According to r2SCAN, ordered Ga₀.₅Al₀.₅N (No. 166) (uniaxial [0001] strain of +0.75%) has an a-axis lattice constant of 2.918 Å, a unit-cell edge length c of 28.87 Å, a D_calc of 5.837 g/cm^3, a mean nearest-neighbour (NN) spacing of 2.060 Å, a minimum distance from Al to its nearest neighbors of 2.039 Å and a longest center-to-vertex distance in the Al coordination polyhedron of 2.051 Å. According to r2SCAN, BaZnGe (Cmcm) has an a-axis lattice constant of 4.423 Å, a cell length b of 7.670 Å, a unit-cell edge length c of 9.772 Å, a D_calc of 5.517 g/cm^3, a mean nearest-neighbour (NN) spacing of 2.878 Å and an average distance between Ba and its 12 nearest neighbours of 3.535 Å. At the r2SCAN level, hafnium tin oxide (Hf₃SnO₈) (No. 215) shows an a-axis lattice constant of 5.099 Å, a D_calc of 9.795 g/cm^3 and a mean nearest-neighbour (NN) spacing of 2.058 Å. According to r2SCAN, Mg2SeTe (I-42d) (at 3 GPa) has an a-axis lattice constant of 6.079 Å, a unit-cell edge length c of 12.11 Å, a D_calc of 3.788 g/cm^3, a mean nearest-neighbour (NN) spacing of 2.583 Å, a minimum distance from Mg to its nearest neighbors of 2.535 Å and a longest center-to-vertex distance in the Mg coordination polyhedron of 2.730 Å. According to HSE06, strontium tin oxide (Sr₂SnO₄) (No. 64) (biaxially strained by -3% in the (100) plane) has an a-axis lattice constant of 5.859 Å, a cell length b of 12.10 Å, a unit-cell edge length c of 5.641 Å, a D_calc of 5.945 g/cm^3, a mean nearest-neighbour (NN) spacing of 2.108 Å and a minimum distance from O to its nearest neighbors of 2.012 Å. At the r2SCAN level, Li₂HfIn₃ intermetallic (No. 123) shows an a-axis lattice constant of 3.274 Å, a unit-cell edge length c of 10.93 Å, a D_calc of 7.608 g/cm^3, a mean nearest-neighbour (NN) spacing of 2.912 Å and an average distance between In and its 8 nearest neighbours of 2.948 Å. According to PBEsol, SnSi₂Ge₃ (No. 156) (biaxially strained by -1.5% in the (0001) plane) has an a-axis lattice constant of 3.988 Å, a unit-cell edge length c of 10.05 Å, a D_calc of 4.712 g/cm^3, a mean nearest-neighbour (NN) spacing of 2.438 Å, a minimum distance from Si to its nearest neighbors of 2.405 Å and a longest center-to-vertex distance in the Si coordination polyhedron of 2.592 Å. In the lab, CrIr3 (Pm-3m) shows a = 3.801 Å (α', ordered Cu3Au type). According to r2SCAN, CrIr₃ intermetallic (No. 221) has an a-axis lattice constant of 3.806 Å, a D_calc of 18.94 g/cm^3, a mean nearest-neighbour (NN) spacing of 2.691 Å and an average distance between Ir and its 12 nearest neighbours of 2.691 Å. According to r2SCAN, InGaPSb (P3m1) has an a-axis lattice constant of 4.241 Å, a unit-cell edge length c of 6.991 Å, a D_calc of 5.142 g/cm^3 and a mean nearest-neighbour (NN) spacing of 2.491 Å. According to r2SCAN, Au₃Ag intermetallic (No. 25) has an a-axis lattice constant of 2.897 Å, a cell length b of 4.826 Å, a unit-cell edge length c of 5.009 Å, a D_calc of 16.57 g/cm^3 and a mean nearest-neighbour (NN) spacing of 2.889 Å. According to HSE06, GaB₂NAs₂ (No. 156) (at a pressure of 6 GPa) has an a-axis lattice constant of 3.277 Å, a unit-cell edge length c of 8.093 Å, a D_calc of 5.629 g/cm^3, a mean nearest-neighbour (NN) spacing of 1.861 Å, a minimum distance from N to its nearest neighbors of 1.553 Å and a longest center-to-vertex distance in the N coordination polyhedron of 1.553 Å. At the r2SCAN level, CuPt-ordered InAlP2 (R3m) (+2% uniaxial strain along [0001]) shows an a-axis lattice constant of 4.001 Å, a unit-cell edge length c of 20.12 Å, a D_calc of 3.639 g/cm^3, a mean nearest-neighbour (NN) spacing of 2.425 Å, a minimum distance from In to its nearest neighbors of 2.514 Å and a longest center-to-vertex distance in the In coordination polyhedron of 2.586 Å. According to r2SCAN, GaInNAs (No. 160) has an a-axis lattice constant of 3.742 Å, a unit-cell edge length c of 37.76 Å, a D_calc of 5.951 g/cm^3 and a mean nearest-neighbour (NN) spacing of 2.196 Å. At the r2SCAN level, TiCo₂Ni intermetallic (No. 65) (remark: doubtful) shows an a-axis lattice constant of 5.004 Å, a cell length b of 5.003 Å, a unit-cell edge length c of 3.695 Å, a D_calc of 8.058 g/cm^3, a mean nearest-neighbour (NN) spacing of 2.502 Å and an average distance between Ni and its 12 nearest neighbours of 2.539 Å. According to PBEsol, SrIr2Ge2 (Fmmm) has an a-axis lattice constant of 5.904 Å, a cell length b of 5.907 Å, a unit-cell edge length c of 10.66 Å, a D_calc of 11.03 g/cm^3, a mean nearest-neighbour (NN) spacing of 2.616 Å and an average distance between Sr and its 16 nearest neighbours of 3.321 Å. At the HSE06 level, Al5Sb3Te3 (Pmm2) shows an a-axis lattice constant of 4.294 Å, a cell length b of 12.89 Å, a unit-cell edge length c of 6.157 Å, a D_calc of 4.304 g/cm^3 and a mean nearest-neighbour (NN) spacing of 2.625 Å. At the r2SCAN level, Ti₂AlSn intermetallic (No. 119) shows an a-axis lattice constant of 3.965 Å, a unit-cell edge length c of 8.987 Å, a D_calc of 5.676 g/cm^3 and a mean nearest-neighbour (NN) spacing of 2.804 Å. At the r2SCAN level, Ti2VSi2 (P4/mbm) (-0.5% uniaxial strain along [110]) shows an a-axis lattice constant of 6.432 Å, a unit-cell edge length c of 3.480 Å, a D_calc of 4.678 g/cm^3, a mean nearest-neighbour (NN) spacing of 2.449 Å, a minimum distance from Ti to its nearest neighbors of 2.502 Å and a longest center-to-vertex distance in the Ti coordination polyhedron of 2.623 Å. At the r2SCAN level, ordered In₀.₅Ga₀.₅N (No. 156) (uniaxial [0001] strain of -3%) shows an a-axis lattice constant of 3.394 Å, a unit-cell edge length c of 5.344 Å, a D_calc of 6.622 g/cm^3, a mean nearest-neighbour (NN) spacing of 1.987 Å, a minimum distance from Ga to its nearest neighbors of 1.910 Å and a longest center-to-vertex distance in the Ga coordination polyhedron of 2.031 Å. According to HSE06, Rb₃KCl₄F₄ (No. 38) has an a-axis lattice constant of 5.620 Å, a cell length b of 5.619 Å, a unit-cell edge length c of 19.06 Å, a D_calc of 2.832 g/cm^3, a mean nearest-neighbour (NN) spacing of 2.421 Å and a minimum distance from Cl to its nearest neighbors of 2.037 Å. At the PBEsol level, Mg₂Na₂AsSb (No. 99) shows an a-axis lattice constant of 4.496 Å, a unit-cell edge length c of 7.391 Å, a D_calc of 3.238 g/cm^3 and a mean nearest-neighbour (NN) spacing of 2.857 Å. At the r2SCAN level, ordered Mg₀.₇₅Hg₀.₂₅Te (No. 215) (at a pressure of 4 GPa) shows an a-axis lattice constant of 6.304 Å, a D_calc of 5.196 g/cm^3, a mean nearest-neighbour (NN) spacing of 2.721 Å, a minimum distance from Mg to its nearest neighbors of 2.712 Å, a longest center-to-vertex distance in the Mg coordination polyhedron of 2.712 Å and a (V − V0)/V0 of -8.290 %. In the lab, Zr0.5Ti0.5Te2 (P2/m) shows c = 6.55 Å (X-ray diffraction, on the paper's own axes). At the r2SCAN+D3(BJ) level, ordered Zr₀.₅Ti₀.₅Te₂ (No. 10) shows an a-axis lattice constant of 6.635 Å, a cell length b of 3.880 Å, a unit-cell edge length c of 6.735 Å, a D_calc of 6.220 g/cm^3, a mean nearest-neighbour (NN) spacing of 2.805 Å and an average distance between Zr and its 6 nearest neighbours of 2.878 Å. According to HSE06, HgAlTeI (P3m1) has an a-axis lattice constant of 4.153 Å, a unit-cell edge length c of 10.69 Å, a D_calc of 5.012 g/cm^3 and a mean nearest-neighbour (NN) spacing of 2.939 Å.